Simulation summary

* scheelite-type NaIO4: r²SCAN+D3 a-axis length 5.275 Å, c lattice constant 11.717 Å; vs experiment: a = 5.331, c = 11.954 Å (tetragonal)
* monoclinic Sr2CaWO6: SCAN calculated min. direct gap 3.62 eV; vs experiment: band gap 3.51 eV (double perovskite, powder, optical gap quoted from earlier work)
* B2 NiGa, using the r²SCAN-relaxed structure: RPA atomization energy per atom 3.87 eV/atom
* GdFeO3-type YTiO3: HSE06+D3 Ti spin magnetic moment m_s 0.66 Bohr magnetons; vs experiment: ordered moment 0.77 μB (powder, for Ti, low temperature, neutron diffraction)
* calcium carbide CaC2 (I4/mmm): LDA atomic volume 14.8 A^3/atom; vs experiment: CaC2 (P-1): volume 16.32 Å³/atom (diffraction)
* PdPb2 intermetallic (I4/mcm): PBE0 atomic volume 23.5 A^3/atom; vs experiment: volume 22.95 Å³/atom (diffraction)
* CdCl2-type NiCl2 (R-3m): r²SCAN+D4 Ni spin magnetic moment m_s 1.59 Bohr magnetons; vs experiment: ordered moment 2.11 μB (for Ni)
* inverse spinel NiFe2O4 (Imma): revPBE atomic volume 10.6 A^3/atom
* strontium gallium oxide SrGa2O4 (P21/c): HSEsol calculated E_gap 4.96 eV; vs experiment: SrGa2O4 (phase not stated): optical gap 4.7 eV (optical absorption)
* α-Na3AlF6: revTPSS calculated E_gap 7.11 eV
* B2 CsBr: PBE+D3 formation energy from the elements -1.83 eV/atom; vs experiment: formation enthalpy -395 kJ/mol (298 K)
* rock-salt NaF (Fm-3m): LAK c33 144 GPa, c44 26.9 GPa, c66 26.9 GPa; vs experiment: C44 28.8 GPa (rocksalt, low-temperature limit)